| crystal | space group | system | functional | remark | result | lab value |
|---|---|---|---|---|---|---|
| CuAlTe2 | Pm | at 2 GPa | HSE06+D3 | doubtful | calculated smallest direct gap 1.322 eV | CuAlTe2 (I-42d) at ambient pressure: band gap 2.18 eV (single crystal, 80 K, absorption edge from transmission and reflection) |
| orthorhombic Ga₃InN₄ | Pmm2 | at 16 GPa | hybrid DFT (HSE06) | - | calculated smallest direct gap 2.481 eV | In0.25Ga0.75N (alloy, wurtzite, P63mc): band gap 2.71 eV (film, spectroscopic ellipsometry) |
| triclinic Hg₄Zn₂Se₃S₃ | P1 | on the lattice of Cd2Hg4Se3S3 | hybrid DFT (HSE06) | - | calculated smallest direct gap 0.655 eV | - |
| rhombohedral ZrBi₂BaO₆ | R3̄ | - | HISS+SOC | - | calculated smallest direct gap 4.245 eV | - |
| hexagonal CuLaO₂ | P6₃/mmc | +1% biaxial strain in the (0001) plane, other dimensions held | hybrid DFT (HSE06) | - | calculated smallest direct gap 3.949 eV | - |
| ScMgAlO4 | R3m | - | hybrid DFT (HSE06) | - | calculated smallest direct gap 6.121 eV | - |
| BaAu2P4 | Fddd | -1% biaxial strain in the (010) plane | WC | doubtful: the gap is so narrow that the bands may be crossed or inverted | calculated smallest direct gap 0.602 eV | - |
| orthorhombic ZnHgSTe | I2₁2₁2₁ | -0.75% uniaxial strain along [001] | vdW-DF3-opt2 | doubtful: the gap is so narrow that the bands may be crossed or inverted | calculated smallest direct gap 0.132 eV | - |
| tetragonal SrLiSb | P4/nmm | - | LMBJ | - | calculated smallest direct gap 1.190 eV | - |
| rhombohedral AlGa₂Y₂N₅ | R3m | - | hybrid DFT (HSE06) | - | calculated smallest direct gap 2.651 eV | - |
| trigonal Cd₂MgS₂Te | P3m1 | +3% biaxial strain in the (0001) plane | hybrid DFT (HSE06) | - | calculated smallest direct gap 1.175 eV; energy relative to the unstrained cell 13.36 meV/atom; mean in-plane stress, positive in tension 2.501 GPa | - |
| monoclinic TiAg₂BaF₈ | P2/m | +1.5% biaxial strain in the (100) plane, other dimensions held | B3PW91 | - | calculated smallest direct gap 4.115 eV | - |
| rhombohedral Zn₂Mg₃O₅ | R3̄m | at 6 GPa | WC | - | calculated smallest direct gap 3.091 eV | - |
| paraelectric Al₂BaO₄ | - | +1.5% uniaxial strain along [0001] | B1WC | - | calculated smallest direct gap 5.611 eV | Al2BaO4 (P63): optical gap 6.5 eV (roughly, at 10 K, by ultraviolet excitation spectroscopy, on a powder) |
| monoclinic SO₂ | P2₁ | at 1.5 GPa | HSE06+D3 | - | calculated smallest direct gap 4.641 eV | - |
| tetragonal Cu₂BeI₄ | I4̄2m | - | SCAN | - | calculated smallest direct gap 2.621 eV | - |
| orthorhombic Y₂Ga₂BN₅ | Imm2 | - | DD-RSH-CAM | - | calculated smallest direct gap 2.203 eV | - |
| rhombohedral RhNaSe₂ | R3̄m | - | DFT (LDA) | - | calculated smallest direct gap 0.675 eV | - |
| wurtzite BP | - | +1.5% biaxial strain in the (11-20) plane | hybrid DFT (HSE06) | - | calculated smallest direct gap 3.440 eV; energy relative to the unstrained cell 7.515 meV/atom; mean in-plane stress, positive in tension 6.748 GPa | BP (F-43m): smallest direct gap 4.25 eV (film, photo- and electroreflectance) |
| orthorhombic Ge₃Si₂C₃ | Fmm2 | - | DFT (LDA) | - | calculated smallest direct gap 0.495 eV | - |
| rhombohedral Au₃Rb₂CsSb₂ | R3̄m | - | DD-r²SCANH | - | calculated smallest direct gap 1.946 eV | - |
| orthorhombic Ga₂Te₃ | Imm2 | - | DFT-PBEsol | doubtful: the gap is so narrow that the bands may be crossed or inverted | calculated smallest direct gap 0.203 eV | - |
| trigonal PbCs₂F₆ | P3̄m1 | at 4.5 GPa | r²SCAN+rVV10 | - | calculated smallest direct gap 4.549 eV | - |
| KNa2TlBrCl3 | Pm | -1.5% biaxial strain in the (001) plane | hybrid DFT (HSE06) | - | calculated smallest direct gap 4.671 eV; energy relative to the unstrained cell 1.204 meV/atom; mean in-plane stress, positive in tension -0.456 GPa | - |